{"compound": "RhSF", "space_group": "P21/c", "method": "DFT-r2SCAN", "electron effective mass along the b axis [m_0]": 1.1, "electron m* at 12° relative to the c axis [m_0]": 1.2, "electron effective mass at 12° from the normal to the bc plane [m_0]": 2.3}
{"compound": "RbNa2NpI6", "space_group": "R3", "method": "r²SCAN+rVV10", "nearest-neighbour bond length d(Np–I) [Å]": 3.13, "nearest-neighbour bond length d(Na–I) [Å]": 3.15, "nearest-neighbour bond length d(Rb–I) [Å]": 3.52}
{"compound": "CuAgAu4", "space_group": "Cmmm", "method": "DFT-r2SCAN", "mean imaginary part of the interband dielectric function from 800 to 2500 nm": 19}
{"compound": "Ti2ZnIn", "space_group": "P4/mmm", "method": "DFT-r2SCAN", "atomic volume [Å³ per atom]": 17.3}
{"compound": "ZnGa2Te2S2", "space_group": "P1", "method": "r²SCAN+rVV10", "atomic volume [Å³ per atom]": 25.3}
{"compound": "Ti5FeSb3", "space_group": "P63/mcm", "method": "DFT-r2SCAN", "average Bader volume of Ti [Å^3]": 11.8, "average Bader volume of Fe [Å^3]": 16.8, "average Bader volume of Sb [Å^3]": 27.4}
{"compound": "CaRuIrGe2", "space_group": "I-4m2", "method": "DFT-r2SCAN", "number of electrons in occupied 4d states per Ru atom": 7.6, "occupied Ru 4d band center relative to the Fermi level [eV]": -2.23, "number of electrons in occupied 5d states per Ir atom": 8.2, "occupied Ir 5d band center relative to the Fermi level [eV]": -3.00, "number of electrons in occupied 4s states per Ge atom": 1.4, "occupied Ge 4s band center relative to the Fermi level [eV]": -9.37}
{"compound": "NiP2TeO8", "space_group": "P21/m", "method": "DFT-HSE06", "theoretical direct gap E_g^dir [eV]": 5.03, "theoretical electronic band gap E_g with SOC included [eV]": 4.97}
{"compound": "RhZn2Al", "space_group": "I-4m2", "method": "DFT-r2SCAN", "400–700 nm absorption cross section per volume of a sphere in water in the small-particle limit [μm²/μm³]": 13, "700–1350 nm absorption cross section per volume of a sphere in water in the small-particle limit [μm²/μm³]": 6.4}
{"compound": "K2NiBr6", "space_group": "Fm-3m", "method": "r²SCAN+U+rVV10", "density of states at the Fermi level [per eV per atom]": 0.50}
{"compound": "GdPt", "space_group": "Pnma", "method": "DFT-r2SCAN", "remark": "metallic, and in good metals electrons carry most of the heat", "B/G": 3.28, "longitudinal wave speed c_L [km s⁻¹]": 3.42, "transverse sound velocity [km s⁻¹]": 1.59, "mean sound velocity v_m [km s⁻¹]": 1.80, "Debye temperature T_D [K]": 189, "minimum phonon thermal conductivity [W/m-K]": 0.46}
{"compound": "Hg5Tl2Te", "space_group": "Cm", "method": "DFT-r2SCAN", "Drude plasma frequency [eV]": 1.22, "rms band velocity at the Fermi level [×10⁵ m/s]": 4.80, "resistivity–mean free path product (ρλ) [×10⁻¹⁶ Ω m²]": 173, "ω_p,min [eV]": 0.95, "largest intraband plasma frequency [eV]": 1.53, "resistivity scaling figure of merit ρλ for the best axis [×10⁻¹⁶ Ω m²]": 117}
{"compound": "Rb2BeSe2", "space_group": "Ibam", "method": "r²SCAN + spin-orbit coupling", "spin-orbit-induced spin splitting in the valence band [meV]": 0.00, "VB spin-splitting coefficient α [eV Å]": 0.00, "spin-splitting energy ΔE (CB) [meV]": 0.00, "conduction-band spin-splitting coefficient α [eV Å]": 0.00}
{"compound": "Rb3PbSn2Cl9", "space_group": "P-3m1", "method": "r²SCAN+rVV10", "mean Bader effective charge Q_B of Rb [e]": 0.91, "mean Bader effective charge Q_B of Pb [e]": 1.30, "mean Bader effective charge Q_B of Sn [e]": 1.35, "mean Bader effective charge Q_B of Cl [e]": -0.75}
{"compound": "Ba2BiMnTe5", "space_group": "Cmc21", "method": "r²SCAN+rVV10", "ΔH_f [eV/atom]": -1.11}
{"compound": "IrBiSb", "space_group": "P21/c", "method": "DFT-r2SCAN", "electric field gradient V_zz at Bi [×10²¹ V/m²]": -24.9, "EFG asymmetry parameter η at the Bi site": 0.90, "absolute value of the nuclear quadrupole coupling constant of bismuth [MHz]": 254, "Bi NQR frequency ν_NQR (highest line) [MHz]": 39.4, "electric field gradient V_zz at Sb [×10²¹ V/m²]": -20.4, "EFG asymmetry parameter η at the Sb site": 0.30}
{"compound": "C6H6CdCl2N4", "space_group": "P21/c", "method": "r²SCAN+rVV10", "44 component of the elastic stiffness tensor in Voigt notation [GPa]": 4.2, "55 component of the elastic stiffness tensor in Voigt notation [GPa]": 7.2, "66 component of the elastic stiffness tensor in Voigt notation [GPa]": 2.0, "15 component of the elastic stiffness tensor in Voigt notation [GPa]": 3.3, "25 component of the elastic stiffness tensor in Voigt notation [GPa]": 0.8, "35 component of the elastic stiffness tensor in Voigt notation [GPa]": -0.4}
{"compound": "CrAl2", "space_group": "Cmcm", "method": "DFT-r2SCAN", "mean imaginary part of the interband dielectric function from 800 to 2500 nm": 22}
{"compound": "Y2MgAl3", "space_group": "P63/mmc", "method": "DFT-r2SCAN", "Re(ε) at 633 nm": -0.35, "absorptive part ε_2 of the complex permittivity for 633 nm light": 24}
{"compound": "Fe2O2(TeO3)", "space_group": "P21/c", "method": "r²SCAN+U", "B/G": 1.77, "longitudinal wave speed c_L [km s⁻¹]": 5.85, "transverse sound velocity [km s⁻¹]": 3.32, "mean sound velocity v_m [km s⁻¹]": 3.69, "Debye temperature T_D [K]": 472, "minimum phonon thermal conductivity [W/m-K]": 1.3}
{"compound": "Na8BaSr3", "space_group": "P3m1", "method": "DFT-r2SCAN", "ΔH_f [eV/atom]": -0.01}
{"compound": "CsPdHg3", "space_group": "Pm-3m", "method": "DFT-r2SCAN", "400–700 nm absorption cross section per volume of a sphere in water in the small-particle limit [μm²/μm³]": 43, "700–1350 nm absorption cross section per volume of a sphere in water in the small-particle limit [μm²/μm³]": 15}
{"compound": "CsTaS3", "space_group": "Pnma", "method": "r²SCAN+rVV10", "number of electrons in occupied 5p states per Cs atom": 6.0, "occupied Cs 5p band centre relative to the VBM [eV]": -7.24, "number of electrons in occupied 5d states per Ta atom": 3.6, "number of electrons in occupied 3p states per S atom": 4.6, "occupied S 3p band centre relative to the VBM [eV]": -1.96}
{"compound": "Hf5Ge3N", "space_group": "P63/mcm", "method": "DFT-r2SCAN", "number of electrons in occupied 5d states per Hf atom": 3.0, "occupied Hf 5d band center relative to the Fermi level [eV]": -2.70, "number of electrons in occupied 4s states per Ge atom": 1.3, "occupied Ge 4s band center relative to the Fermi level [eV]": -9.36, "number of electrons in occupied 4p states per Ge atom": 3.0, "occupied Ge 4p band center relative to the Fermi level [eV]": -3.27}
{"compound": "SrAu2Te2", "space_group": "P-3m1", "method": "r²SCAN+rVV10", "11 component of the elastic stiffness tensor in Voigt notation [GPa]": 119, "12 component of the elastic stiffness tensor in Voigt notation [GPa]": 61.4, "13 component of the elastic stiffness tensor in Voigt notation [GPa]": 21.7, "33 component of the elastic stiffness tensor in Voigt notation [GPa]": 34.1, "44 component of the elastic stiffness tensor in Voigt notation [GPa]": 7.7, "14 component of the elastic stiffness tensor in Voigt notation [GPa]": 1.5}
{"compound": "InBi", "space_group": "P4/nmm", "method": "r²SCAN+rVV10", "interband contribution to ε_2 at 0.5 eV": 47, "interband contribution to ε_2 at 0.75 eV": 39, "interband contribution to ε_2 at 1 eV": 35, "interband contribution to ε_2 at 1.25 eV": 41, "interband contribution to ε_2 at 1.5 eV": 49, "interband contribution to ε_2 at 2 eV": 42}
{"compound": "Ce8CoS17", "space_group": "C2/m", "method": "DFT-r2SCAN", "ΔH_f [eV/atom]": -1.91}
{"compound": "Sc3IrGa2AlGe2", "space_group": "Amm2", "method": "DFT-r2SCAN", "R at λ = 450 nm [%]": 51, "R at λ = 550 nm [%]": 50, "R at λ = 633 nm [%]": 48, "R at λ = 650 nm [%]": 48}
{"compound": "(C6H4O2)(C6I2F4)", "space_group": "P-1", "method": "r²SCAN+rVV10", "atomic volume [Å³ per atom]": 13.4, "expt.": "volume 14.75 Å³/atom (296 K, diffraction)"}
{"compound": "NbNiCuIn", "space_group": "F-43m", "method": "DFT-r2SCAN", "mean Bader effective charge Q_B of Nb [e]": 1.03, "mean Bader effective charge Q_B of Ni [e]": -0.68, "mean Bader effective charge Q_B of Cu [e]": -0.47, "mean Bader effective charge Q_B of In [e]": 0.12}
{"compound": "Ag2Pt3Se8", "space_group": "C2/m", "method": "DFT-r2SCAN", "average Bader volume of Ag [Å^3]": 21.0, "average Bader volume of Pt [Å^3]": 17.9, "average Bader volume of Se [Å^3]": 25.3}
{"compound": "VNi4P16", "space_group": "C2/c", "method": "DFT-r2SCAN", "electric field gradient V_zz at V [×10²¹ V/m²]": -2.16, "EFG asymmetry parameter η at the V site": 0.26, "absolute value of the nuclear quadrupole coupling constant of vanadium [MHz]": 2.71, "V NQR frequency ν_NQR (highest line) [MHz]": 0.577}